PbIBr (Pnma) by r2SCAN → high-frequency dielectric constant ε∞ 6.45
tellurium disulfide (No. 5) by r2SCAN → conduction-band effective mass 1.02 mₑ
CuPN2 (I-42d) by HSE06 → computed E_gap 3.27 eV
YThP2 (No. 166) by phonons alone in r2SCAN, at 300 K → electron mean free path λ at 300 K (r2SCAN) 11.8 nm
CaZnH4 (No. 121) by r2SCAN+rVV10 → mass density 2.64 g/cc, ΔE vs. competing phases 26 meV/atom, cohesive energy 2.56 eV per atom
W3Mn3C (No. 123) by r2SCAN → mass density 13.40 g/cc, ΔE vs. competing phases 202 meV/atom, cohesive energy 5.74 eV per atom, DOS(EF) 0.60 per eV per atom
LaMgZn (No. 189) by PBEsol → mass density 5.23 g/cc, DOS(EF) 0.92 per eV per atom
Cs2TlBiF6 (No. 225) by r2SCAN, of the electrons alone, at long wavelengths → refr. index 1.660, birefringence δ 0.000
Bi4I3Br (No. 8) by r2SCAN+rVV10 → electron density-of-states effective mass 0.37 mₑ, electron effective mass in the lightest direction 0.12 mₑ, maximum directional electron effective mass 1.97 mₑ, energy separation to the next conduction band at the CBM 0.73 eV, DOS effective mass md* for holes 1.45 mₑ, hole effective mass in the lightest direction 0.52 mₑ
RhReAs2Te2 (No. 7) by r2SCAN+rVV10 → static εr 31.9
B2 AuZn (No. 221) by r2SCAN → flat-surface solar absorptance 18 %, −ε′/ε″ (633 nm) 1.00, power reflection coefficient at 633 nm 69 %, light transmittance τv of a layer of thickness 10 nm under daylight illumination 28 %, reflectivity difference ΔR between polarisations at λ = 633 nm 0 points, principal plasma energy ratio ħω_p,mid/ħω_p,max 1
Th2PaPt4 (I-42d) by r2SCAN → net magnetic moment μ 0.00 Bohr magnetons per atom
KNaAu (No. 69) by r2SCAN → mass density 4.77 g/cc, ΔE vs. competing phases 50 meV/atom, cohesive energy 2.00 eV per atom, DOS(EF) 0.30 per eV per atom
copper tantalum telluride (No. 215) by PBE → volume per atom 27.1 Å³ per atom
ThRhBi (No. 186) by HSE06 → computed E_gap 0.09 eV
Na2PdSe2 (Cmcm) by r2SCAN → net magnetic moment μ 0.00 Bohr magnetons per atom
molybdenum diphosphide (No. 187) by r2SCAN → mass density 5.33 g/cc, ΔE vs. competing phases 9 meV/atom, cohesive energy 4.68 eV per atom, DOS(EF) 0.02 per eV per atom
SrOsO3 (No. 221) by r2SCAN, for the best-conducting or the mean polarisation → lowest plasmon excitation energy (polarization-averaged or polarized along the best-conducting direction) 1.71 eV
LiSrBi (P63/mmc) by r2SCAN+rVV10 → hole effective mass in the heaviest direction 0.77 mₑ, splitting between the top two valence bands at the VBM 0.14 eV, smallest splitting between the lowest and next conduction bands near the conduction band minimum 0.52 eV, minimum splitting between the top two valence bands near the VBM 0.06 eV, averaged effective mass of the heavier carrier type (electron or hole) 0.37 mₑ, contrast between electron and hole directions 24.2
Ba3Ga3Si2AsO14 (No. 150) by PBEsol → computed direct gap Eg^dir 3.54 eV
LiTaRu2 (No. 225) by anisotropic Eliashberg theory in PBEsol → anisotropic Eliashberg Tc 1.6 K
diphosphorus trisulfide (No. 5) by r2SCAN+D4 → net magnetic moment μ 0.00 Bohr magnetons per atom
SrZnF4 (I41/a) by HSE06 → computed E_gap 7.50 eV
selenium(I) chloride (No. 13) by r2SCAN+D4 → volume per atom 29.8 Å³ per atom [experimental value: Se2Cl2 (P21/c): volume 29.72 Å³/atom (diffraction)]